First-principles data

* cubic LiCaHfNbO$_6$ (space group F$\bar{4}$3m): revPBE theoretical smallest direct gap 2.623 eV
* wurtzite boron monophosphide, under biaxial strain of -2% in the (0001) plane: GFN1-xTB (tight binding) theoretical smallest direct gap 2.445 eV [lab value: BP (F-43m): smallest direct gap = 4.25 eV (film, photo- and electroreflectance)]
* rhombohedral SrAl$_2$B$_2$Se$_7$ (space group R32): HSE06 theoretical smallest direct gap 2.867 eV
* trigonal ordered ZnS$_{0.5}$Se$_{0.5}$ (space group P3m1): PBE theoretical smallest direct gap 1.497 eV
* monoclinic scandium orthoaluminate (space group C2/c), external pressure of 12 GPa: PW91 theoretical smallest direct gap 4.076 eV
* trigonal K$_2$AuCl$_3$ (space group P$\bar{3}$m1): PBE theoretical smallest direct gap 1.434 eV
* tetragonal perovskite lead titanium oxide: r2SCAN0 theoretical smallest direct gap 4.921 eV
* hexagonal ordered W$_{0.5}$Mo$_{0.5}$Se$_2$ (space group P$\bar{6}$m2), under biaxial strain of +1.5% in the (0001) plane: PBE+D3(BJ) theoretical smallest direct gap 1.184 eV [lab value: unstrained W0.5Mo0.5Se2 (alloy, P63/mmc): smallest direct gap = 1.56 eV (optical absorption at room temperature)]
* Cs2PdI6 (space group I4/mmm): PBE theoretical smallest direct gap 0.792 eV
* tetragonal ordered Cd$_{0.2}$Zn$_{0.8}$S (space group I$\bar{4}$m2): mBJ theoretical smallest direct gap 3.456 eV [lab value: Cd0.2Zn0.8S (alloy, F-43m): band gap = 3.25 eV (film, 190 nm, optical absorption)]
* NaCl-type caesium fluoride: GW (G0W0@PBEsol) theoretical smallest direct gap 8.623 eV
* tetragonal CsY$_2$CAs (space group P4mm), under biaxial strain of +1% in the (001) plane: HSE06@PBE theoretical smallest direct gap 1.369 eV
* tetragonal Sr$_2$TiSnO$_6$ (space group P4/mmm): r2SCAN theoretical smallest direct gap 2.671 eV
* monoclinic HfGe$_3$O$_8$ (space group C2/m): mBJ theoretical smallest direct gap 3.810 eV
* tetragonal HfGeSi$_2$O$_8$ (space group I$\bar{4}$m2): PBEsol theoretical smallest direct gap 1.612 eV
* trigonal SnWS$_3$Se (space group P3m1), +2% (0001) biaxial strain, out-of-plane dimension fixed: HSE03 (remark: doubtful: the gap is so narrow that the bands may be crossed or inverted) theoretical smallest direct gap 1.250 eV
* monoclinic InAl$_2$AsP$_2$ (space group Cm): HSE06@PBE theoretical smallest direct gap 2.409 eV
* orthorhombic ordered MoSe$_{0.5}$Te$_{1.5}$ (space group Imm2), +2% (010) biaxial strain, out-of-plane dimension fixed: LDA theoretical smallest direct gap 0.781 eV
* trigonal BaAlSiH (space group P3m1), under biaxial strain of +3% in the (10$\bar{1}$0) plane: r2SCAN+D3(BJ) theoretical smallest direct gap 1.257 eV
* rhombohedral Ge$_3$Si$_{11}$ (space group R3m), uniaxial strain ε = -0.5% along [0001]: PBE0 theoretical smallest direct gap 2.409 eV
* orthorhombic ZnSiN2 (space group Pna21): GLLB-SC theoretical smallest direct gap 5.186 eV
* MgGeN2 (space group R-3m), -2% biaxial strain in the (0001) plane: LDA theoretical smallest direct gap 2.925 eV [lab value: MgGeN2 (Pna21): band gap = 4.28 eV (film, optical transmittance)]
* HfSi5Ge6 (space group P3m1): HSEsol theoretical smallest direct gap 0.988 eV
* cubic ordered Sn$_{0.75}$Si$_{0.25}$C (space group P$\bar{4}$3m), under biaxial strain of +1.2% in the (001) plane: HSE06 theoretical smallest direct gap 2.342 eV
* BiSbI$_6$, two-dimensional structure: HSE06 theoretical smallest direct gap 3.098 eV
* trigonal ScCu$_2$GaO$_4$ (space group P$\bar{3}$m1): HSE03 theoretical smallest direct gap 3.579 eV
* zinc-blende AlP (space group F-43m), -0.8% biaxial strain in the (110) plane: PBE theoretical smallest direct gap 3.133 eV [lab value: unstrained AlP (F-43m): smallest direct gap = 3.62 eV (experimental value from Madelung's handbook)]
* tetragonal calcium zirconium trioxide (space group I4/mcm): PBE theoretical smallest direct gap 3.742 eV
* monoclinic SnWO$_5$ (space group Pm), under biaxial strain of -1.6% in the (001) plane: HSE06 theoretical smallest direct gap 2.583 eV
* hexagonal ordered InGa$_{0.5}$Al$_{0.5}$S$_3$ (space group P$\bar{6}$m2): r2SCAN theoretical smallest direct gap 0.591 eV
* cubic cadmium(II) selenide (space group F$\bar{4}$3m), constrained to the CdS lattice: HSE06 theoretical smallest direct gap 1.431 eV [lab value: unstrained CdSe (sphalerite, F-43m): band gap = 1.7 eV (300 K, direct)]
* rock-salt CdS (space group Fm-3m): GW (G0W0@PBE) theoretical smallest direct gap 2.588 eV [lab value: CdS (wurtzite, P63mc): band gap = 2.42 eV (at Γ)]